Computed values

Compound & Symmetry & System & measured & Functional & Theoretical band gap [eV] \\
\hline
ScGe$_{2}$ & Cmcm, #63 & +2.4% [001] uniaxial strain & unstrained ScGe2 (Cmcm): band gap 0 eV (a metal, no gap) & r²SCAN & 0.00 \\
ordered Ge$_{0.5}$Si$_{2.5}$C & Amm2, #38 & at 1.5 GPa & - & HSE06 & 0.00 \\
La$_{2}$ZnNiO$_{6}$ & R$\bar{3}$, #148 & fixed La$_{2}$ZnPtO$_{6}$ cell & - & GGA-PBEsol & 0.92 \\
MgZrIrIn & F$\bar{4}$3m, #216 & under biaxial strain of +3% in the (001) plane & - & LAK & 0.77 \\